DFT results

compound  space group  system  experiment  functional  remark  result
1T-PtTe2  -  -  -  HSE06+D3(BJ)  -  density of states within about 0.4 eV of the Fermi level 0.322 states/eV per atom
Cs3TlF4  R3m  -  -  G0W0+BSE  -  binding energy of the lowest direct exciton 1.615 eV; energy of the lowest bright exciton 5.695 eV; refractive index at 589 nm with excitons 1.663
tantalum vanadium carbide (TaV2C2)  R-3m  -  -  hybrid DFT (HSE06)  -  volume 10.9 Å³/atom
Sn3Si2C3  Fmm2  -  -  DFT (LDA)  -  density of states within about 0.2 eV of the Fermi level 0.559 states/eV per atom
gallium telluride (GaTe)  R-3m  ε_[11-20] = -1.5%, uniaxial  -  r²SCAN+D3(BJ)  -  energy relative to the unstrained cell 1.577 meV/atom; uniaxial stress, positive in tension -1.123 GPa
wurtzite CdO  P63mc  -1% uniaxial strain along [1-100]  unstrained CdO (cubic, Fm-3m): density 8150 kg/m³ (298 K)  DFT (r2SCAN)  -  lattice constant c 5.695 Å; density 6.476 g/cm³; mean distance to the nearest neighbour 2.199 Å; shortest distance from Cd to its first shell of neighbours 2.199 Å; longest distance from Cd to its first shell of neighbours 2.226 Å; mean transverse strain 0.491 %
lithium thallium hafnium fluoride (LiTlHfF6)  P312  -  -  hybrid DFT (HSE06)  without LO-TO splitting  highest zone-center phonon frequency 585 cm-1
GeIrF6  R-3  -  -  DFT-PBEsol  doubtful  lattice constant a 5.168 Å; mean distance from the Ge site to its 6 nearest neighbours 2.147 Å
intermetallic Ba2PtCu  R3m  -  -  DFT (LDA)  doubtful: it includes the strain energy of another functional's geometry  formation energy -0.36 eV/atom
ZrMo3N2  Amm2  -  -  mBEEF  -  formation energy -0.48 eV/atom
intermetallic TaNi2Cu  Pmmm  -  -  EAM (force field)  doubtful: it relaxed to a cell whose proportions differ from the given one's by over 8%  bulk modulus 158 GPa
CuPN2  I-42d  -0.8% biaxial strain in the (110) plane  -  DFT (r2SCAN)  -  energy relative to the unstrained cell 1.644 meV/atom; mean in-plane stress, positive in tension -3.476 GPa
Ag2Ga2GeO6  C2/m  P = 9 GPa  -  hybrid DFT (HSE06)  -  volume 11.6 Å³/atom
zirconium lead oxide (ZrPbO4)  Cmmm  -  -  mTASK  -  hole mass (harmonic mean over directions) 1.957 m_e
Sc2H2IBr3  P3m1  -  -  rev-vdW-DF2  -  theoretical smallest direct gap 2.270 eV
scandium indium carbide (Sc2In2C)  R-3m  -  -  DFT (LDA)  doubtful: it includes the strain energy of another functional's geometry  formation energy -0.50 eV/atom
L10 MnPd  P4/mmm  -  volume 14.84 Å³/atom (diffraction)  WC  -  volume 14.1 Å³/atom
intermetallic ZrCuSn  P63mc  -  -  DFT-PBEsol  -  density of states within about 0.2 eV of the Fermi level 0.384 states/eV per atom; shear modulus (Hill average) 69.13 GPa; Young's modulus (Hill average) 173.7 GPa; elastic constant C11 219.8 GPa; elastic constant C12 86.57 GPa; elastic constant C13 76.07 GPa
cesium rubidium tungsten fluoride (CsRbWF6)  P3m1  -  -  DFT (r2SCAN)  -  formation energy -2.79 eV/atom
Ba2Ca2SiGeTe8  Pm  -  -  GW (G0W0@r²SCAN)  -  theoretical band gap 1.60 eV
SrCaZrPbO6  R3  -0.8% uniaxial strain along [1-100]  -  r²SCAN+rVV10  -  energy relative to the unstrained cell 0.520 meV/atom; uniaxial stress, positive in tension -1.490 GPa
copper aluminum gallium oxide (Cu2AlGa3O8)  R-3m  -  -  hybrid DFT (HSE06)  -  largest spin moment on one atom 0.795 μB
Li4NF  R-3m  -  -  DFT-PBEsol  -  theoretical band gap 0.73 eV
intermetallic YPd2Ga  Fm-3m  -  -  hybrid DFT (HSE06)  -  formation energy -0.97 eV/atom
Ge5SSeTe3  Cm  -2% biaxial strain parallel to (001)  -  PET-OMAD-S (machine-learned potential)  -  volume 23.6 Å³/atom
CaH2CdO2Cl2  P3m1  -  -  DFT (r2SCAN)  doubtful  hole mass (harmonic mean over directions) 1.869 m_e
NaGeCl3  R3c  +2.25% biaxial strain in the (0001) plane, other dimensions held  -  DFT-PBEsol  -  lowest optical phonon at the zone centre (negative if imaginary) 44.54 cm⁻¹; mean electronic relative permittivity 3.160; long-wavelength refractive index (mean over directions) 1.778; birefringence (extraordinary less ordinary index) -0.022
TiWSSe3  P3m1  -  -  r²SCAN+rVV10  -  formation energy -0.96 eV/atom
magnesium silver tin sulfide (MgAg2SnS4)  P-42m  -  -  DFT (LDA)  -  hole mass (harmonic mean over directions) 0.256 m_e
Ni4PtAl5  P4/mmm  -  -  MACE-MPA-0 (machine-learned potential)  -  elastic constant C44 103.0 GPa; Poisson's ratio (Hill average) 0.346
Sr2Ca2Cd2P2BiSb  Cm  cell parameters taken from Sr2Ca2Mg2P2BiSb  -  CAM-B3LYP+SOC  -  theoretical band gap 3.05 eV
potassium hafnium iodide (K2HfI6)  R-3  -  -  rVV10  -  hole mass (harmonic mean over directions) 0.520 m_e; shear modulus (Hill average) 2.53 GPa; Young's modulus (Hill average) 7.20 GPa; elastic constant C11 22.01 GPa; elastic constant C12 13.15 GPa